Simulation summary

Within SevenNet-0 (machine-learned potential), PbSbO2F (P21/m, monoclinic) is found to have a lowest Γ-point phonon frequency excluding acoustic modes (imaginary reported as negative) of 37.72 cm-1.
Within PET-MAD-S 1.6 (machine-learned potential), PbLaSbO6 (P312, trigonal) is found to have a cell volume per atom of 14.9 A^3/atom.
Within r2SCAN, Nb7Ta2 (C2/m, monoclinic) (-2% biaxial strain in the (100) plane) is found to have a mean density of states in a window of roughly ±0.2 eV centred on E_F of 1.397 states/eV per atom, an E_strained − E_unstrained of 7.324 meV atom⁻¹ and an average in-plane normal stress (+ tensile, − compressive) of -3.024 GPa.
In experiments on unstrained ZnO (P63mc), the band gap is 3.37 eV (powder, 10 K, photoluminescence). Within HSE06, wurtzite ZnO (P63mc, hexagonal) (-3% biaxial strain in the (10-10) plane, other dimensions held) is found to have a theoretical lowest direct band-gap energy E_dir of 2.622 eV, an E_strained − E_unstrained of 22.60 meV atom⁻¹ and an average in-plane normal stress (+ tensile, − compressive) of -10.68 GPa.
AgCuAl6 (Cmmm) was studied in LDA, where its mean density of states in a window of roughly ±0.2 eV centred on E_F equals 0.300 states/eV per atom.
InLa2NaTe4 (P2/m, monoclinic) was studied in PBEsol, where its formation energy per atom equals -1.18 eV atom⁻¹.
Within PBEsol, Bi3Mg2As (C2, monoclinic) is found to have a formation energy per atom of -0.11 eV atom⁻¹.
AlPtAuMg (F-43m, cubic) was studied in PET-OMat-S (machine-learned potential), where its formation energy per atom equals -0.70 eV atom⁻¹.
WNb3 (Pm-3n, cubic) was studied in r2SCAN, where its mean density of states in a window of roughly ±0.4 eV centred on E_F equals 1.135 states/eV per atom, its highest zone-center phonon frequency of the computed cell equals 251.3 cm-1 and its mixing enthalpy (reference states: W and Nb, both in space group Pm-3n) equals -26.01 meV atom⁻¹.
Within PBEsol, Na5H4F (R-3m, rhombohedral) is found to have a cell volume per atom of 13.4 A^3/atom.
Within HSE12s, GaAl3Zn2O8 (R-3m, rhombohedral) (remark: doubtful: it includes the strain energy of another functional's geometry) is found to have a mixing energy relative to ZnGa2O4 and ZnAl2O4 in the Fd-3m structure of 5.950 meV atom⁻¹.
NbWC2 (Amm2, orthorhombic) was studied in LDA, where its mean density of states in a window of roughly ±0.2 eV centred on E_F equals 0.616 states/eV per atom.
Within PBEsol, ZrNbCu2Si4 (P4mm) is found to have a K_0 of 160 GPa.
Al2Ag3La (Cmmm, orthorhombic) was studied in LAK, where its mean density of states in a window of roughly ±0.2 eV centred on E_F equals 0.394 states/eV per atom.
Ga3AlAs2Sb2 (R3m) was studied in LDA, where its cell volume per atom equals 25.1 A^3/atom.
Within PBEsol, GaCu8 (I4/mmm, tetragonal) is found to have a cell volume per atom of 11.6 A^3/atom.
Within PBEsol, In2Na2OSe3 (C2, monoclinic) (on the lattice of Na2Ga2OSe3) (remark: doubtful) is found to have a relative permittivity ε_r (electronic contribution, averaged over directions) of 5.861 and a n_avg (long-wavelength limit, mean over directions) of 2.421.
Within optB86b-vdW, ZnPtHfMg (F-43m, cubic) is found to have a cell volume per atom of 16.9 A^3/atom.
Within HSE06, ordered Ta0.5Nb0.5C (Pmmn, orthorhombic) is found to have a theoretical E_gap of 0.00 eV.
Within LDA, InSnSb (P3m1) is found to have a mean density of states in a window of roughly ±0.4 eV centred on E_F of 0.396 states/eV per atom.
Within r2SCAN, ordered Si0.5Ge0.5 (Amm2, orthorhombic) is found to have a lowest Γ-point phonon frequency excluding acoustic modes (imaginary reported as negative) of 75.83 cm-1.
Within evGW0@r²SCAN, In2GaAlN4 (Pm) is found to have a theoretical lowest direct band-gap energy E_dir of 1.455 eV.
Ca2PtAuP2 (P-6m2) was studied in optPBE-vdW, where its lowest Γ-point phonon frequency excluding acoustic modes (imaginary reported as negative) equals 53.94 cm-1.
Al3AsSb2 (P3m1) (at 2 GPa) was studied in r2SCAN, where its lattice constant a equals 4.212 Å, its unit-cell edge length c equals 10.33 Å, its D_calc equals 4.181 g/cm^3, its average nearest-neighbor distance equals 2.542 Å, its minimum distance from As to its nearest neighbors equals 2.444 Å and its longest center-to-vertex distance in the As coordination polyhedron equals 2.532 Å.
When PtS (tetragonal, B17, P42/mmc) is measured, the band gap is 0.64 eV (polycrystal, thermal gap, p-type). Within HSE06, cooperite (PtS) (-1.5% uniaxial strain along [100]) is found to have a theoretical lowest direct band-gap energy E_dir of 1.744 eV, an E_strained − E_unstrained of 2.242 meV atom⁻¹ and a stress along the uniaxial loading direction (positive for tension) of -2.562 GPa.
Ag4PdSr (P-6m2, hexagonal) was studied in SG4, where its mean density of states in a window of roughly ±0.2 eV centred on E_F equals 0.291 states/eV per atom.
Within PBEsol, Ru2Zr2Ca (I4/mmm, tetragonal) is found to have a K_0 of 110 GPa.
Ga4As2PSb (I-4, tetragonal) was studied in r²SCAN0 (remark: doubtful: it includes the strain energy of another functional's geometry), where its mixing energy relative to Ga4P3Sb and Ga4As3Sb in the I-42m structure equals 4.217 meV atom⁻¹.
Within MACE-MPA-0 (machine-learned potential), RuHf3CN3 (Pm-3m, cubic) is found to have a lowest Γ-point phonon frequency excluding acoustic modes (imaginary reported as negative) of -87.87 cm-1.
Within PBEsol, CdRb2O2 (Ibam, orthorhombic) is found to have an effective mass of electrons of 0.33 m_0.
Within r2SCAN, AlV2 (Cmcm, orthorhombic) (+2% biaxial strain in the (010) plane) is found to have a lattice constant a of 4.335 Å, a unit-cell edge length b of 9.145 Å, a unit-cell edge length c of 4.245 Å, a D_calc of 5.086 g/cm^3, an average nearest-neighbor distance of 2.567 Å and a minimum distance from V to its nearest neighbors of 2.549 Å.
AlIn3P4 (P-43m) (-3% uniaxial strain along [111]) was studied in PET-MAD-S 1.6 (machine-learned potential), where its cell volume per atom equals 23.9 A^3/atom.